DFT results

alpha-Ti in P63/mmc, (0001) surface, 6.9 Å film
functional: WC
remark: doubtful: it includes the strain energy of another functional's geometry
surface energy σ: 2.19 J/m^2
expt.: Ti (P63/mmc): mean surface energy 1.7 J/m²

ZnCdCu₂F₈ in I422
functional: DFT-PBE
volume: 12.0 Å³ per atom

BaCa₂NBi in P4/mmm
functional: DFT-PBEsol
formation enthalpy: -0.92 eV atom⁻¹

Ti₂BSn in P6₃/mmc, neutral interstitial Ti, 32-atom host supercell
functional: SCAN
density of states N(E) averaged over approximately E_F ± 0.4 eV: 0.422 states/eV per atom

Ga₃PAsSb in P3m1, neutral Ga vacancy (next to 3 As and 1 Sb), pure-element reservoirs, 24-atom supercell
functional: PBEsol+D3
remark: doubtful: it includes the strain energy of another functional's geometry
defect formation enthalpy ΔH_f: 2.79 eV

Cu₂NiSn in Pmmn, (100) face, thickness t = 6.4 Å
functional: DFT-PBEsol
mean NN distance: 2.558 angstrom
distance between the top and bottom atomic planes of the slab: 4.696 angstrom
minimum distance between any two atoms: 2.488 angstrom

ordered Cd₀.₂Hg₀.₈S in I4̄m2
functional: DFT-PBE
K_0: 51 GPa

Ta₂PdSe₆, 2D sheet
functional: DFT-PBE
density of states N(E) averaged over approximately E_F ± 0.4 eV: 0.183 states/eV per atom

ordered SnSe₀.₅S₁.₅ in P3̄m1, 2D sheet, number of layers: 2
functional: DFT (LDA)
theoretical minimum vertical band gap: 1.075 eV

Ta₂VC₃ in P3̄m1
functional: DFT-PBE
a-axis length: 3.116 angstrom
c-axis lattice parameter: 7.530 angstrom
ρ: 11.78 g/cm³
mean NN distance: 2.179 angstrom
minimum distance between any two atoms: 2.145 angstrom

BiSbS₃ in Cm
functional: rev-vdW-DF2
volume: 25.1 Å³ per atom

MnP-type PtGe
functional: DFT-PBEsol
formation enthalpy: -0.51 eV atom⁻¹
expt.: formation enthalpy -90.79 kJ/mol, or -0.4705 eV/atom (direct synthesis calorimetry)

RuAl, (110) film, about 11 Å thick, with Si for the outermost Al
functional: DFT-PBEsol
density of states N(E) averaged over approximately E_F ± 0.2 eV: 0.762 states/eV per atom

rhombohedral Cr₂S₃
functional: DFT-r2SCAN
highest spin magnetic moment among all atomic sites: 2.882 μ_B
expt.: ordered moment 1.82 μB (β, for Cr, 4.2 K, Cr III site)

YSc₂N₃ in C2/m, substitutional C on the N site (site 3 of 4), 1 of 12 replaced
functional: MACE-MPA-0 (machine-learned potential)
substitutional energy: 3.41 eV

In₅P₂As₂Sb in I4̄m2, (100) face, thickness t = 8.6 Å
functional: DFT (LDA)
surface energy σ: 0.63 J/m^2

paraelectric SbSI, neutral S vacancy, pure-element reservoirs, 24-atom supercell
functional: PET-OMat-S+D3(BJ) (machine-learned potential)
defect formation enthalpy ΔH_f: 1.66 eV

TiWSi₄ in F222
functional: PET-OMat-S (machine-learned potential)
G_H: 125.4 GPa
Young's modulus (Voigt–Reuss–Hill average): 305.0 GPa
isotropic Poisson ratio (VRH): 0.216
polycrystalline longitudinal sound velocity: 7.103 km s⁻¹
polycrystalline shear wave velocity: 4.274 km s⁻¹
Debye temperature derived from elastic moduli: 585.7 K

Gd₂O₂Se in P3̄m1, (101̄1) face, thickness t = 12.0 Å
functional: DFT-PBEsol
surface energy σ: 1.49 J/m^2

Cs₃BrI₂ in P4/mmm, (110) face, thickness t = 9.4 Å
functional: DFT-PBEsol
theoretical VBM–CBM gap: 3.54 eV

Sb2Se2Te in R3m, neutral Sb-on-Te antisite, under +2% of biaxial strain in the (0001) plane, 35-atom cell, from the pure elements
functional: PET-OMat-S+D3(BJ) (machine-learned potential)
defect formation enthalpy ΔH_f: 0.49 eV

Zr2CN in R-3m, O substituting for N, 1 in 7
functional: DFT-PBEsol
a-axis length: 3.263 angstrom
c-axis lattice parameter: 16.01 angstrom
mean distance between the dopant and its 6 nearest neighbours: 2.361 angstrom
lattice volume change on a per-atom basis: 0.035 %

NbW₃S₅Se₃ in Cm, neutral W vacancy (next to 5 S and 1 Se), 24-atom host supercell
functional: optB86b-vdW
remark: doubtful
density of states N(E) averaged over approximately E_F ± 0.4 eV: 0.447 states/eV per atom

SnPtS₂Se₂, substitutional Bi on the Se site in a sheet, dopant: Bi, 12.5%
functional: DFT-PBEsol
thickness excluding van der Waals radii: 3.288 angstrom
mean distance between the dopant and its 3 nearest neighbours: 2.829 angstrom
relative change in area per atom: 0.885 %